Relaxed structures from a DFT study of Cr on Si's site in Si2CN4 (Aea2)

They can include metastable forms and reference structures, such as a clean host or a free molecule. Learned potentials proposed many of the starting structures, and made any amorphous part.

A periodic cell (C12CrN48Si23, charge -1, net moment 3 μB), relaxed in DD-RSH-CAM with forces of up to 0.16 eV/Å left:
84
Lattice="10.9346 0 0 5.4673 -6.963 -7.2743 5.4673 6.963 -7.2743" pbc="T T T"
C 16.391 0.018 -14.363
C 10.772 -0.183 -14.03
N 13.861 -1.152 -11.905
N 19.381 -1.168 -11.949
C 13.667 0.027 -11.891
C 19.139 0 -11.936
N 18.881 1.161 -11.877
N 13.477 1.201 -11.828
Si 7.69 -4.114 -9.726
Si 13.171 -4.132 -9.69
Si 10.432 -2.807 -9.709
Si 15.897 -2.809 -9.708
Si 11.468 2.843 -9.709
Si 16.946 2.819 -9.703
Si 8.721 4.151 -9.679
Si 14.22 4.152 -9.683
N 10.765 -1.158 -9.52
N 16.152 -1.148 -9.498
C 10.949 0.02 -9.523
C 16.39 0.015 -9.513
N 11.133 1.198 -9.483
N 16.623 1.184 -9.488
N 17.145 -3.714 -9.056
N 8.943 -3.208 -8.953
N 11.665 -3.741 -8.941
N 14.4 -3.212 -8.925
N 7.502 3.2 -8.922
N 12.965 3.231 -8.941
N 15.71 3.727 -8.934
N 10.233 3.772 -8.935
Cr 5.902 -4.35 -7.258
Si 11.484 -4.128 -7.273
Si 8.747 -2.848 -7.275
Si 14.193 -2.786 -7.259
Si 7.694 2.784 -7.267
Si 13.124 2.833 -7.28
Si 15.904 4.051 -7.257
Si 10.396 4.162 -7.273
N 11.116 -5.77 -7.078
N 8.433 -1.191 -7.088
N 13.689 -1.171 -7.14
C 8.271 -0.015 -7.1
C 13.572 0.011 -7.123
N 8.126 1.17 -7.072
N 13.438 1.196 -7.069
N 10.73 5.805 -7.061
N 5.46 5.601 -6.955
N 5.187 -5.988 -6.532
N 7.583 -3.788 -6.497
N 12.978 -3.77 -6.508
N 10.274 -3.174 -6.518
N 15.649 -3.054 -6.467
N 6.172 3.057 -6.515
N 11.63 3.231 -6.517
N 14.378 3.733 -6.526
N 8.891 3.781 -6.518
Si 14.237 4.145 -4.871
Si 8.737 4.175 -4.853
Si 7.684 -4.114 -4.847
Si 13.143 -4.148 -4.842
Si 4.912 -2.787 -4.828
Si 10.414 -2.795 -4.849
Si 6.03 2.793 -4.829
Si 11.482 2.849 -4.846
C 10.944 0.028 -4.652
N 10.747 -1.148 -4.629
N 11.14 1.203 -4.634
N 5.213 -1.152 -4.474
C 5.465 0.008 -4.519
N 5.716 1.174 -4.501
N 6.174 -3.721 -4.09
N 11.641 -3.738 -4.089
N 3.423 -3.218 -4.055
N 8.919 -3.175 -4.074
N 7.528 3.215 -4.083
N 13.014 3.198 -4.133
N 4.801 3.764 -4.103
N 10.245 3.799 -4.114
N 2.901 -1.172 -2.185
N 8.45 -1.163 -2.161
C 2.722 0.009 -2.214
C 8.239 0.009 -2.207
N 2.537 1.188 -2.195
N 8.03 1.182 -2.214

A periodic cell (C12CrN48Si23, charge -2, net moment 4 μB), relaxed in DD-RSH-CAM with forces of up to 0.12 eV/Å left:
84
Lattice="10.9346 0 0 5.4673 -6.963 -7.2743 5.4673 6.963 -7.2743" pbc="T T T"
C 16.41 0.027 -14.356
N 19.366 -1.173 -11.946
N 13.912 -1.104 -11.872
C 19.158 0.001 -11.933
C 13.648 0.064 -11.901
N 13.385 1.225 -11.887
N 18.933 1.169 -11.863
Si 7.716 -4.164 -9.739
Si 13.184 -4.124 -9.684
Si 15.942 -2.903 -9.682
Si 10.434 -2.806 -9.699
Si 16.944 2.765 -9.681
Si 11.473 2.859 -9.696
Si 14.236 4.154 -9.661
Si 8.709 4.128 -9.634
N 10.766 -1.15 -9.532
C 16.437 -0.06 -9.48
C 10.955 0.027 -9.528
N 16.604 1.127 -9.481
N 11.143 1.205 -9.488
N 16.268 -1.234 -9.441
N 17.138 -3.91 -9.151
N 11.678 -3.728 -8.928
N 8.947 -3.213 -8.948
N 14.415 -3.224 -8.912
N 7.505 3.144 -8.9
N 12.969 3.24 -8.923
N 15.719 3.696 -8.918
N 10.234 3.764 -8.902
Si 11.498 -4.113 -7.259
Si 8.769 -2.829 -7.269
Si 13.131 2.835 -7.262
N 15.601 -6.061 -7.237
Cr 5.858 -4.429 -7.19
Si 14.197 -2.769 -7.245
N 13.577 -1.17 -7.249
N 8.538 -1.141 -7.157
C 13.525 0.012 -7.163
Si 7.701 2.795 -7.232
Si 15.921 4.072 -7.249
Si 10.404 4.17 -7.248
N 11.119 -5.759 -7.072
C 8.329 0.021 -7.081
N 13.45 1.2 -7.05
N 10.766 5.811 -7.054
C 15.959 6.757 -7.103
N 8.145 1.198 -6.966
N 5.455 5.618 -6.914
N 12.984 -3.764 -6.489
N 7.601 -3.671 -6.462
N 10.301 -3.155 -6.504
N 6.183 3.078 -6.495
N 11.635 3.231 -6.501
N 14.39 3.734 -6.527
N 8.89 3.818 -6.503
N 15.603 -2.92 -6.397
Si 7.672 -4.048 -4.853
Si 14.251 4.145 -4.876
Si 13.158 -4.144 -4.828
Si 10.432 -2.809 -4.826
Si 4.884 -2.729 -4.784
Si 6.046 2.817 -4.814
Si 11.498 2.846 -4.824
Si 8.757 4.215 -4.833
N 11.144 1.191 -4.651
N 10.786 -1.166 -4.585
C 10.966 0.014 -4.636
N 5.746 1.192 -4.51
C 5.454 0.039 -4.44
N 5.165 -1.108 -4.309
N 13.049 3.181 -4.152
N 11.644 -3.78 -4.068
N 6.166 -3.674 -4.066
N 7.537 3.26 -4.071
N 4.81 3.773 -4.093
N 10.255 3.802 -4.112
N 3.411 -3.219 -4.004
N 8.937 -3.178 -4.045
N 2.731 1.159 -2.303
N 7.976 1.167 -2.28
C 2.789 -0.025 -2.219
C 8.239 0.01 -2.214
N 2.852 -1.215 -2.092
N 8.482 -1.159 -2.131

A periodic cell (C12CrN48Si23, charge -3, net moment 5 μB), relaxed in DD-RSH-CAM:
84
Lattice="10.9346 0 0 5.4673 -6.963 -7.2743 5.4673 6.963 -7.2743" pbc="T T T"
C 16.409 0.039 -14.35
N 19.38 -1.167 -11.95
N 13.894 -1.117 -11.874
C 19.155 0.004 -11.934
C 13.688 0.063 -11.831
N 18.901 1.165 -11.85
N 13.487 1.23 -11.737
Si 7.693 -4.147 -9.72
Si 13.176 -4.126 -9.689
Si 15.939 -2.91 -9.662
Si 10.431 -2.802 -9.7
Si 16.949 2.774 -9.684
Si 11.476 2.875 -9.694
Si 8.721 4.14 -9.652
Si 14.235 4.148 -9.669
N 16.238 -1.219 -9.457
N 10.771 -1.142 -9.535
C 16.435 -0.051 -9.483
C 10.953 0.037 -9.531
N 16.631 1.134 -9.473
N 11.13 1.216 -9.485
N 17.127 -3.896 -9.133
N 11.671 -3.727 -8.931
N 8.946 -3.197 -8.949
N 14.398 -3.22 -8.927
N 7.51 3.169 -8.907
N 12.972 3.236 -8.916
N 15.72 3.698 -8.921
N 10.233 3.773 -8.897
Si 11.509 -4.098 -7.256
Si 8.769 -2.838 -7.262
Si 14.228 -2.778 -7.251
N 13.561 -1.178 -7.271
Si 13.134 2.829 -7.257
Si 15.925 4.095 -7.255
N 15.373 -6.119 -7.236
C 13.509 0.001 -7.172
Si 7.7 2.807 -7.241
Si 10.408 4.176 -7.244
N 11.12 -5.747 -7.067
Cr 5.967 -4.719 -7.093
N 8.529 -1.139 -7.141
C 8.328 0.024 -7.089
C 15.877 6.756 -7.108
N 8.154 1.207 -6.999
N 13.435 1.192 -7.045
N 10.764 5.822 -7.048
N 5.454 5.634 -6.929
N 12.999 -3.762 -6.49
N 7.656 -3.717 -6.459
N 10.321 -3.128 -6.51
N 6.182 3.086 -6.502
N 11.639 3.24 -6.493
N 14.397 3.726 -6.526
N 8.894 3.82 -6.501
N 15.633 -2.884 -6.432
Si 7.66 -4.09 -4.867
Si 14.254 4.148 -4.877
Si 13.164 -4.14 -4.83
Si 10.424 -2.803 -4.825
Si 4.907 -2.743 -4.826
Si 6.044 2.816 -4.822
Si 11.499 2.86 -4.811
Si 8.755 4.213 -4.828
N 10.78 -1.155 -4.578
C 10.966 0.024 -4.629
N 11.152 1.2 -4.649
C 5.45 0.036 -4.456
N 5.727 1.196 -4.528
N 5.176 -1.111 -4.324
N 11.649 -3.763 -4.07
N 7.536 3.247 -4.08
N 13.05 3.197 -4.145
N 4.814 3.777 -4.096
N 10.253 3.809 -4.106
N 6.184 -3.648 -4.047
N 3.432 -3.226 -4.019
N 8.935 -3.177 -4.049
N 2.737 1.172 -2.339
N 7.956 1.162 -2.307
C 2.799 -0.009 -2.245
C 8.224 0.006 -2.227
N 2.876 -1.2 -2.125
N 8.461 -1.163 -2.143

A periodic cell (C12CrN48Si23, charge -4, net moment 4 μB), relaxed in DD-RSH-CAM with forces of up to 0.13 eV/Å left:
84
Lattice="10.9346 0 0 5.4673 -6.963 -7.2743 5.4673 6.963 -7.2743" pbc="T T T"
C 16.357 -0.012 -14.348
C 10.725 -0.045 -14.223
N 13.831 -1.168 -12.046
C 13.642 0.009 -11.984
N 19.319 -1.198 -11.899
C 19.11 -0.026 -11.893
N 13.451 1.185 -11.891
N 18.88 1.144 -11.828
N 15.689 -3.103 -11.162
Si 7.998 -4.438 -9.796
Si 13.144 -4.071 -9.652
Si 10.412 -2.827 -9.694
N 15.408 -0.698 -9.719
Si 11.526 2.839 -9.701
Si 16.958 2.92 -9.658
Si 8.779 4.107 -9.655
Si 14.235 4.185 -9.701
C 16.006 0.311 -9.553
Si 15.752 -2.414 -9.508
N 10.762 -1.177 -9.503
C 10.988 -0.004 -9.522
N 11.208 1.166 -9.508
N 16.631 1.312 -9.342
N 13.037 3.217 -8.973
N 11.603 -3.799 -8.925
N 8.932 -3.241 -8.938
N 14.198 -3.029 -8.856
N 7.527 3.232 -8.891
N 10.267 3.721 -8.925
N 15.749 3.884 -8.933
Cr 16.671 -4.027 -7.777
Si 8.742 -2.86 -7.267
Si 13.127 2.882 -7.256
Si 11.459 -4.168 -7.248
Si 14.082 -2.705 -7.171
Si 7.709 2.811 -7.235
Si 10.472 4.071 -7.23
Si 15.935 4.194 -7.236
N 8.528 -1.161 -7.15
C 8.282 -0.002 -7.13
N 8.051 1.169 -7.079
N 13.59 1.242 -7.101
N 10.658 5.79 -7.113
N 16.024 -5.855 -6.986
N 11.114 -5.799 -6.996
N 13.427 -1.134 -6.962
C 13.514 0.056 -7.05
N 5.49 5.707 -6.844
N 11.698 3.245 -6.566
N 12.94 -3.803 -6.469
N 7.578 -3.722 -6.51
N 10.286 -3.172 -6.513
N 6.194 3.147 -6.509
N 8.946 3.718 -6.472
N 14.419 3.793 -6.546
N 15.552 -2.896 -6.435
Si 7.657 -4.11 -4.915
Si 14.223 4.115 -4.886
Si 13.141 -4.163 -4.815
Si 4.909 -2.78 -4.831
Si 10.409 -2.808 -4.846
Si 6.047 2.822 -4.837
Si 8.807 4.151 -4.811
N 10.912 1.207 -4.663
N 10.73 -1.172 -4.59
C 10.831 0.021 -4.614
N 5.773 1.166 -4.627
C 5.499 0.01 -4.518
N 5.239 -1.144 -4.359
N 6.172 -3.726 -4.091
N 11.648 -3.727 -4.061
N 8.922 -3.2 -4.076
N 13.14 3.088 -4.13
N 7.53 3.237 -4.059
N 4.809 3.761 -4.095
N 3.431 -3.25 -4.029
Si 11.465 2.645 -3.879
N 3.49 1.092 -2.445
C 3.223 -0.065 -2.313
N 11.863 2.162 -2.275
N 8.396 -1.122 -2.223
C 8.237 0.062 -2.217
N 8.06 1.24 -2.186
N 2.974 -1.219 -2.147

A periodic cell (C12CrN48Si23, charge +2), relaxed in HSE06 with forces of up to 0.19 eV/Å left:
84
Lattice="10.9346 0 0 5.4673 -6.963 -7.2743 5.4673 6.963 -7.2743" pbc="T T T"
C 10.944 -0.035 -14.35
C 16.407 -0.012 -14.305
C 13.669 -0.01 -11.952
N 13.504 1.18 -12.007
N 13.829 -1.191 -11.866
N 19.291 -1.177 -11.873
C 19.134 0.012 -11.894
N 18.985 1.201 -11.868
Si 7.746 -4.186 -9.733
Si 13.134 -4.165 -9.706
Si 10.427 -2.809 -9.705
Si 15.817 -2.743 -9.729
Si 11.459 2.805 -9.674
Si 16.939 2.824 -9.708
Si 8.732 4.132 -9.689
Si 14.191 4.15 -9.689
N 16.578 1.187 -9.46
N 10.76 -1.192 -9.397
N 16.282 -1.189 -9.374
C 10.933 -0.006 -9.443
C 16.43 0.006 -9.448
N 11.107 1.178 -9.435
N 8.9 -3.192 -8.957
N 14.354 -3.177 -8.952
N 15.708 3.767 -8.95
N 11.628 -3.792 -8.949
N 17.109 -3.74 -8.936
N 7.509 3.178 -8.947
N 12.977 3.176 -8.944
N 10.243 3.78 -8.943
Si 11.465 -4.172 -7.279
Cr 5.998 -4.115 -7.292
Si 8.783 -2.765 -7.307
Si 14.136 -2.789 -7.298
Si 7.673 2.813 -7.275
Si 13.128 2.821 -7.269
Si 10.404 4.145 -7.267
Si 15.858 4.075 -7.28
N 5.666 -5.785 -7.062
N 11.115 -5.789 -7.006
N 8.315 -1.201 -6.99
N 13.902 -1.171 -6.993
C 8.179 -0.005 -7.034
C 13.704 0.016 -7.026
N 8.033 1.178 -7.03
N 13.513 1.193 -7.008
N 5.307 5.761 -7.049
N 10.758 5.769 -7.003
N 12.979 -3.776 -6.524
N 7.485 -3.74 -6.524
N 10.237 -3.202 -6.525
N 15.706 -3.19 -6.508
N 6.159 3.173 -6.519
N 11.62 3.172 -6.516
N 8.888 3.773 -6.524
N 14.354 3.786 -6.521
Si 8.722 4.135 -4.858
Si 7.669 -4.159 -4.796
Si 13.134 -4.142 -4.845
Si 4.944 -2.795 -4.781
Si 10.402 -2.811 -4.85
Si 5.995 2.822 -4.841
Si 11.461 2.808 -4.846
Si 14.197 4.166 -4.848
N 5.346 -1.186 -4.649
N 10.755 -1.18 -4.626
C 5.484 0.008 -4.636
C 10.922 0.006 -4.612
N 5.625 1.193 -4.581
N 11.088 1.194 -4.542
N 6.151 -3.797 -4.086
N 11.622 -3.772 -4.102
N 3.423 -3.172 -4.097
N 8.883 -3.182 -4.096
N 7.508 3.178 -4.098
N 12.982 3.178 -4.097
N 4.777 3.794 -4.1
N 10.244 3.793 -4.098
N 2.898 -1.195 -2.17
C 2.706 -0.019 -2.176
C 8.219 -0.002 -2.18
N 8.063 1.187 -2.163
N 8.389 -1.187 -2.137
N 2.499 1.167 -2.116

A periodic cell (C12CrN48Si23, charge +2), relaxed in DD-RSH-CAM:
84
Lattice="10.9346 0 0 5.4673 -6.963 -7.2743 5.4673 6.963 -7.2743" pbc="T T T"
C 10.94 -0.019 -14.364
C 16.409 -0.014 -14.325
C 13.668 -0.014 -11.962
N 13.469 1.165 -12.012
N 13.861 -1.183 -11.887
N 19.315 -1.169 -11.886
C 19.137 0.01 -11.91
N 18.967 1.189 -11.899
Si 7.75 -4.185 -9.716
Si 13.131 -4.166 -9.694
Si 10.428 -2.812 -9.693
Si 15.813 -2.743 -9.716
Si 11.46 2.803 -9.661
Si 16.937 2.829 -9.691
Si 8.734 4.132 -9.677
Si 14.188 4.148 -9.678
C 10.939 -0.008 -9.467
C 16.424 0.012 -9.471
N 11.133 1.166 -9.459
N 16.599 1.182 -9.472
N 10.746 -1.185 -9.431
N 16.25 -1.174 -9.419
N 11.637 -3.773 -8.928
N 17.115 -3.723 -8.891
N 8.91 -3.21 -8.932
N 14.362 -3.196 -8.934
N 7.5 3.202 -8.926
N 12.967 3.195 -8.922
N 10.233 3.756 -8.922
N 15.699 3.759 -8.929
Si 11.464 -4.174 -7.265
Cr 6 -4.113 -7.274
Si 8.784 -2.761 -7.292
Si 14.135 -2.79 -7.287
Si 7.669 2.821 -7.261
Si 13.13 2.819 -7.254
Si 10.408 4.141 -7.254
Si 15.853 4.092 -7.265
N 5.707 -5.78 -7.08
C 8.177 0.004 -7.054
N 16.191 5.794 -7.067
N 11.132 -5.799 -7.03
N 8.356 -1.18 -7.025
N 13.918 -1.166 -7.016
C 13.702 0.012 -7.045
N 7.987 1.173 -7.041
N 13.497 1.179 -7.033
N 10.747 5.776 -7.029
N 12.972 -3.76 -6.505
N 7.471 -3.726 -6.51
N 10.227 -3.222 -6.505
N 15.707 -3.217 -6.498
N 6.167 3.215 -6.499
N 11.631 3.188 -6.494
N 8.9 3.754 -6.504
N 14.361 3.768 -6.497
Si 7.672 -4.166 -4.782
Si 13.137 -4.143 -4.832
Si 4.95 -2.797 -4.771
Si 10.404 -2.817 -4.837
Si 5.992 2.824 -4.834
Si 11.459 2.802 -4.832
Si 8.721 4.131 -4.845
Si 14.192 4.163 -4.83
N 5.326 -1.18 -4.669
C 5.483 0.006 -4.665
N 10.725 -1.176 -4.642
C 10.923 -0.002 -4.628
N 5.641 1.181 -4.631
N 11.121 1.174 -4.569
N 6.165 -3.777 -4.066
N 11.635 -3.754 -4.08
N 3.437 -3.193 -4.08
N 8.896 -3.21 -4.076
N 7.495 3.197 -4.079
N 12.964 3.201 -4.067
N 4.762 3.767 -4.078
N 10.23 3.76 -4.072
N 2.93 -1.182 -2.189
N 8.397 -1.179 -2.18
C 2.718 -0.018 -2.198
C 8.212 -0.003 -2.208
N 2.492 1.159 -2.155
N 8.039 1.176 -2.187

A periodic cell (C12CrN48Si23, charge +2), relaxed in DD-RSH-CAM with forces of up to 0.17 eV/Å left:
84
Lattice="10.9346 0 0 5.4673 -6.963 -7.2743 5.4673 6.963 -7.2743" pbc="T T T"
C 10.888 -0.186 -14.28
C 16.402 0.002 -14.338
C 13.682 0.023 -11.977
N 13.502 1.208 -12.026
N 19.325 -1.175 -11.925
N 13.862 -1.148 -11.905
C 19.142 0.003 -11.934
N 18.961 1.181 -11.903
Si 7.759 -4.163 -9.749
Si 13.154 -4.16 -9.699
Si 10.444 -2.799 -9.706
Si 15.824 -2.745 -9.745
Si 11.447 2.82 -9.673
Si 16.945 2.815 -9.697
Si 8.719 4.146 -9.667
Si 14.199 4.158 -9.662
C 10.935 0.008 -9.485
C 16.456 -0.004 -9.472
N 11.124 1.182 -9.479
N 16.638 1.162 -9.488
N 10.747 -1.17 -9.445
N 16.276 -1.188 -9.402
N 17.147 -3.677 -8.976
N 11.661 -3.753 -8.935
N 8.928 -3.209 -8.941
N 14.39 -3.204 -8.929
N 7.497 3.202 -8.923
N 12.948 3.22 -8.934
N 15.69 3.7 -8.929
N 10.226 3.777 -8.926
Si 11.49 -4.167 -7.274
Si 8.837 -2.755 -7.299
Si 14.12 -2.76 -7.293
Si 7.67 2.802 -7.264
Si 13.095 2.829 -7.269
Si 15.849 3.99 -7.258
Si 10.385 4.163 -7.258
Cr 5.927 -4.25 -7.241
N 13.851 -1.149 -7.066
C 8.211 -0.006 -7.052
C 13.627 0.025 -7.09
N 8.046 1.163 -7.057
N 13.407 1.184 -7.072
N 5.588 -5.956 -6.992
N 11.139 -5.786 -7.045
N 8.372 -1.195 -7.005
N 5.263 5.616 -6.98
N 10.723 5.796 -7.04
N 12.994 -3.766 -6.506
N 7.536 -3.672 -6.48
N 10.27 -3.211 -6.506
N 15.672 -3.093 -6.466
N 6.162 3.104 -6.504
N 11.605 3.209 -6.508
N 14.35 3.704 -6.505
N 8.876 3.769 -6.516
Si 8.715 4.16 -4.861
Si 14.206 4.155 -4.86
Si 13.141 -4.152 -4.831
Si 7.694 -4.125 -4.756
Si 10.421 -2.799 -4.833
Si 6.002 2.819 -4.825
Si 11.462 2.824 -4.846
Si 4.928 -2.769 -4.734
N 5.304 -1.161 -4.61
N 10.749 -1.159 -4.642
C 5.479 0.021 -4.59
C 10.935 0.018 -4.631
N 11.122 1.195 -4.574
N 5.657 1.19 -4.533
N 6.164 -3.757 -4.077
N 11.64 -3.755 -4.082
N 3.422 -3.194 -4.061
N 8.914 -3.172 -4.06
N 7.503 3.22 -4.08
N 12.984 3.2 -4.103
N 4.774 3.774 -4.088
N 10.225 3.785 -4.103
N 2.903 -1.166 -2.188
N 8.433 -1.168 -2.154
C 2.688 -0.001 -2.192
C 8.237 0.006 -2.194
N 8.049 1.183 -2.19
N 2.462 1.178 -2.145
